Calculated properties

crystal; space group; system; theory; remark; result; experiment
Hf2S2TeSe; -; sheet; PW91; -; VBM depth below vacuum 5.25 eV; -
chalcopyrite CuGaSe2; I-42d, #122; (110) facet, t_film = 9.8 Å; DFT-PBEsol; -; E_vac − E_CBM 4.12 eV; CuGaSe2 (I-42d): electron affinity 4 eV
CoNiSi4; C2/m, #12; (100) facet, t_film = 18.6 Å; optB88-vdW; doubtful: it includes the strain energy of another functional's geometry; γ_surf 1.40 J/m²; -
rock-salt NbC; -; substitutional B on the C site, on 1 of 16 sublattice sites; DFT (LDA); -; density of states within about 0.4 eV of the Fermi energy 0.366 states/eV per atom; -
ordered Pt3Si1.5Ge0.5; C2/m, #12; -; MACE-MPA-0 (machine-learned potential); -; formation energy from the elements -0.61 eV/atom; -
MgZnSnO4; Imma, #74; substitutional Ta on the Sn site, on 1 of 4 sublattice sites; optB88-vdW; -; "calculated maximum bandgap in the neighbourhood of the Fermi energy 1.096 eV; calculated ε(lowest unoccupied) − ε(highest occupied) 0.000 eV"; -
InMnO3; P6_3/mmc, #194; -; hybrid DFT (HSE06); not the ground state; maximum local spin moment 3.308 μ_B; InMnO3 (P63cm): ordered moment 3.25 μB (for Mn, at 1.5 K, by neutron diffraction, on a powder)
BiSb3STe3Se2; Cm, #8; -; r2SCAN+D3(BJ); doubtful: it includes the strain energy of another functional's geometry; ΔE_mix vs. Cm BiSb3STe5 and Cm BiSb3SSe5 25.84 meV/atom; -
SiC; P-6m2, #187; -; DFT-PBE; -; calculated smallest direct gap 2.735 eV; SiC (3C, F-43m): smallest direct gap 5.8 eV (X5v-X1c critical point transition, assigned with band calculation, reflectivity)
ordered GaSb0.25As0.75; P-43m, #215; -; DFT-PBE; doubtful: it includes the strain energy of another functional's geometry; ΔE_mix vs. F-43m GaAs and F-43m GaSb 21.97 meV/atom; -
TaN; -; (10-10) slab, approximately 7 Å thick; r2SCAN+SOC; -; E_vac − E_F 4.54 eV; -
ordered Ga0.5Al0.5P0.5Sb0.5; R3m, #160; -; PET-MAD-S 1.6+D3(BJ) (machine-learned potential); -; bulk elastic modulus 66 GPa; -